Calculated properties

| crystal | symmetry | case | functional | remark | result | expt. |
|---|---|---|---|---|---|---|
| Hg3 S1 Se2 | I4̄m2 | - | SevenNet-0 (machine-learned potential) | - | lowest Γ-point phonon frequency excluding acoustic modes (imaginary reported as negative) 12.72 cm⁻¹ | - |
| La2 O6 Ru1 Sc1 | P4/mmm | P = 6 GPa | GGA-PBEsol | - | density of states within about 0.2 eV of the Fermi energy 0.341 states/eV per atom; spin polarisation near the Fermi level -16.34 % | - |
| In2GaPAs2 | P-4m2 | - | PBE+D3(BJ) | doubtful: the gap is so narrow that the bands may be crossed or inverted | calculated smallest direct gap 0.137 eV | - |
| KNaMnF4 | Amm2 | - | GGA-PBEsol | - | cell volume per atom 15.4 Å^3/atom | - |
| monoclinic tungstic oxide | P2₁/c | [010], [100] shear strain component = +2.4% | GGA-PBEsol | doubtful: the cells may differ in a second way, such as a distortion that only some of them made, so their differences needn't come from the stated change | conduction-band effective mass 0.40 m0 | unstrained WO3 (P21/c): electron mass 0.9 m_e (298 K, approximate value) |
| Al1 Ca1 Cu1 Sb2 | P3m1 | - | vdW-DF-C09 | - | cell volume per atom 25.6 Å^3/atom | - |
| Mo1 N2 Zr1 | P6̄m2 | - | r²SCAN | - | density of states within about 0.2 eV of the Fermi energy 0.453 states/eV per atom; mean magnitude of the group velocity on the Fermi surface 2.672 10⁵ m/s | - |
| Ca1 Mn5 O15 Sr4 | P2/m | - | PBE+U | - | cell volume per atom 11.5 Å^3/atom | - |
| platinum(IV) sulfide (PtS₂) | - | 2D slab | r²SCAN | without LO-TO splitting | ω_max(Γ) 339 cm⁻¹ | - |
| Mn3 Ni3 Sn2 | Amm2 | - | GGA-PBEsol | - | magnetic moment per atom 0.88 μ_B/atom | Ni1.5Mn1.5Sn (alloy, Fm-3m): saturation moment per atom 1 μB (3 K, SQUID M(H) extrapolated from 7 T to zero field) |
| SnPb3Te4 | R3m | - | r²SCAN | without LO-TO splitting | ω_max(Γ) 79 cm⁻¹ | Sn0.25Pb0.75Te (alloy, Fm-3m): highest zone-centre phonon 35.7 cm⁻¹ (film, 300 K, infrared reflectivity) |
| Ga1 In1 Se2 | P4/mmm | - | PBEsol+D3(BJ) | - | B_0 70 GPa | - |
| MgZnTi2O6 | R3 | -0.5% biaxial strain in the (0001) plane | rigid-ion Morse (force field) | - | cell volume per atom 10.4 Å^3/atom | - |
| Ge5 Si1 | P3̄m1 | ε_biax = -2% in the (0001) plane | r²SCAN | - | lattice parameter a 3.884 Å; lattice parameter c 19.75 Å; crystallographic density D_x 5.036 g/cm³; mean nearest-neighbour distance 2.398 Å; smallest first-neighbour distance of silicon 2.384 Å; longest Si–neighbour distance in the first coordination sphere 2.404 Å | - |
| C5 Si4 Sn1 | R3m | - | SCAN | - | conduction-band effective mass 0.30 m0 | - |
| Al4 Co1 Ni1 Ru2 | R3̄m | - | SevenNet-0 (machine-learned potential) | - | Hill shear modulus 49.50 GPa; polycrystalline Young's modulus (Hill) 137.0 GPa; elastic stiffness constant C11 275.9 GPa; elastic stiffness constant C12 162.3 GPa; elastic stiffness constant C13 149.0 GPa; elastic stiffness constant C33 299.1 GPa | - |
| antimony(III) sulfide (Sb₂S₃) | R3̄m | - | PBE+D3(BJ) | - | calculated band gap E_g 0.21 eV | Sb2S3 (orthorhombic, Pnma): band gap 1.72 eV (298 K, direct) |
| S1 Se1 Zr1 | C2/m | with the lattice vectors of SnSSe | PBE+D3(BJ) | doubtful | conduction-band effective mass 0.53 m0 | - |
| AgInOS | P3m1 | - | GGA-PBEsol | - | density of states within about 0.2 eV of the Fermi energy 0.393 states/eV per atom; mean magnitude of the group velocity on the Fermi surface 2.931 10⁵ m/s | - |
| Mo1 S4 W1 | C2/m | ε_biax = -1% in the (100) plane | GFN1-xTB (tight binding) | - | calculated band gap E_g 1.94 eV | unstrained Mo1 S4 W1 (alloy, P63/mmc): band gap 1.4 eV (photoluminescence at ambient conditions) |
| Pb2Bi2Te5 | Cm | - | GGA-PBE | doubtful: it includes the strain energy of another functional's geometry | formation energy from the elements -0.24 eV per atom | Pb2Bi2Te5 (P-3m1): formation enthalpy -225 kJ/mol |
| La1 Lu1 S8 Ta2 | Cm | - | r2SCAN+rVV10 | - | cell volume per atom 23.2 Å^3/atom | - |
| Al3 Ga1 O8 Zn2 | Cm | +1% strain applied along the [010] axis | MACE-MPA-0 (machine-learned potential) | - | strain energy per atom 0.488 meV per atom; uniaxial stress σ (positive in tension) 1.507 GPa | - |
| GeSi7C8 | P3m1 | +0.75% shear strain between [1-100] and [0001] | GFN1-xTB (tight binding) | - | strain energy per atom 0.225 meV per atom; shear stress 0.832 GPa | - |